1. wurtzite InP in P63mc, +2.4% uniaxial strain along [0001]: DFT-PBEsol average volume per atom 25.7 Å³/atom; vs measured: unstrained InP (F-43m): volume = 25.27 Å³/atom (diffraction)
2. trigonal CoAl2 in No. 164: DFT-r2SCAN magnetic moment 0.27 μ_B/atom
3. cubic tungstia (WO3) in No. 221: B3LYP calculated direct band gap 3.082 eV; vs measured: WO3 (P21/c): smallest direct gap = 3.5 eV (direct optical gap, photoelectrochemical)
4. moly disulfide (MoS2), two-dimensional structure: SevenNet-l3i5 (machine-learned potential) softest optical mode frequency at q = 0 (negative if unstable) 245.2 cm^-1
5. AlAsO4 in P3121, +3% biaxial strain in the (0001) plane: DFT-PBEsol average volume per atom 14.6 Å³/atom; vs measured: unstrained AlAsO4 (P3121): volume = 13.66 Å³/atom (diffraction)
6. rhombohedral CuCo7O8 in No. 166, cell parameters taken from LiCo7O8: AM05 magnetic moment 0.01 μ_B/atom
7. monoclinic ScGaAl4N6 in No. 8: PET-OMAD-S+D3(BJ) (machine-learned potential) compression modulus 189 GPa
8. tetragonal PbSiGe2 in No. 115: DFT-PBE formation enthalpy 0.21 eV atom⁻¹
9. rhombohedral YInN2 in No. 166: DFT-PBE average volume per atom 13.8 Å³/atom
10. Ir11Ni in P-6m2: PET-OMat-S (machine-learned potential) elastic constant C44 75.26 GPa
11. tetragonal LiLaV2O7 in No. 119, [110] axis strained uniaxially by +1%: DFT-PBEsol (remark: doubtful: the gap is so narrow that the bands may be inverted) electron effective mass 0.42 m0
12. Fe4RhCo3 in P4/mmm, -3.6% biaxial strain in the (001) plane, other dimensions held: DFT-PBEsol magnetic moment 2.12 μ_B/atom
13. Al2SeS, two-dimensional structure: DFT-PBE unit-cell parameter a 3.677 Å, average nearest-neighbour interatomic distance 2.399 Å, thickness t measured between outermost atomic centres 4.823 Å, shortest bond length from Al to its first coordination sphere 2.355 Å, longest Al bond length in the first coordination shell 2.592 Å
14. orthorhombic silicon(IV) oxide (SiO2) in No. 20, (100) in-plane biaxial strain of -4.5%: DFT-r2SCAN (remark: doubtful) hole effective mass (harmonic mean over directions) 2.207 m0
15. CuAu-type InGaAs2, (001) in-plane biaxial strain of -0.8%: DFT-PBEsol softest optical mode frequency at q = 0 (negative if unstable) 57.24 cm^-1
16. orthorhombic PtCu in No. 65: MACE-MPA-0 (machine-learned potential) average volume per atom 14.2 Å³/atom
17. hexagonal TiCoSi in No. 189, (0001) in-plane biaxial strain of +1%: DFT-PBEsol average volume per atom 12.7 Å³/atom
18. trigonal GeSi5C5Sn in No. 156, (0001) in-plane biaxial strain of +1.2%: rev-vdW-DF2 (0001) out-of-plane strain -0.174 %
19. tetragonal Sr2HfTiO6 in No. 123, [100] axis strained uniaxially by -1.5%: CHGNet 0.3.0+D3(BJ) (machine-learned potential) average volume per atom 12.9 Å³/atom
20. rhombohedral Co3PtSi4 in No. 146, shear strain of +1.2% between the [0001] and [1-100] directions: DFT-r2SCAN DOS within ~0.2 eV of E_F 0.415 states/eV per atom
21. NaLaTi2O6 in P4/mmm, +1% biaxial strain in the (110) plane: DFT-PBE average volume per atom 12.1 Å³/atom
22. Tl8C4Te2SeS in R3m, +1% biaxial strain in the (11-20) plane: DFT-PBEsol (11-20) out-of-plane strain -0.851 %
23. tetragonal ZrTiN2 in No. 123: DFT-PBE average volume per atom 11.0 Å³/atom
24. CdMnTi2O6 in R-3, R-3 order with 0% unlike pairs: DFT-PBE (remark: not the ground state) D_calc 5.143 g/cm³, average nearest-neighbour interatomic distance 1.950 Å, unit-cell parameter a 5.230 Å, c 29.37 Å
25. Cu2InAlO4 in P-3m1, +0.8% biaxial strain in the (0001) plane: DFT-PBEsol calculated band-gap energy 0.69 eV
26. orthorhombic Pb2HfTiO6 in No. 25: DFT-PBE (remark: doubtful) c 4.288 Å
27. thenardite (disodium sulfate) in No. 70, [100] axis strained uniaxially by +3%: PET-MAD-S 1.6 (machine-learned potential) strain energy 2.391 meV per atom, uniaxial stress (tension positive) 2.002 GPa
28. trigonal Ga5AlAs6 in No. 156: HSE06@PBE calculated direct band gap 1.024 eV
29. tetragonal Li2LuCl5 in No. 87: HSE06@PBE calculated band-gap energy 6.45 eV
30. β-moly disilicide in No. 180, (0001) in-plane biaxial strain of +2%: DFT-PBE strain energy 12.56 meV per atom, ⟨σ_∥⟩ (tension positive) 7.216 GPa
31. tetragonal Ba2RuNbO6 in No. 123, at 7.5 GPa: DFT-r2SCAN DOS within ~0.2 eV of E_F 0.184 states/eV per atom, spin polarisation of the electronic states near the Fermi level -77.51 %, max. atomic spin moment m_s 0.720 Bohr magnetons
32. trigonal AuCuSnBi in No. 156: DFT-r2SCAN (remark: doubtful) mean Fermi speed 8.250 10⁵ m/s